When unstrained La2Cu2O5 (Pbam) is measured, the volume is 12.53 Å³/atom (diffraction).
Task: estimate the HSE06 result for La<sub>2</sub>Cu<sub>2</sub>O<sub>5</sub> (Pbam, No. 55) ((100)-plane biaxial strain: -1.6%).
Answer: V/N 12.3 Å^3/atom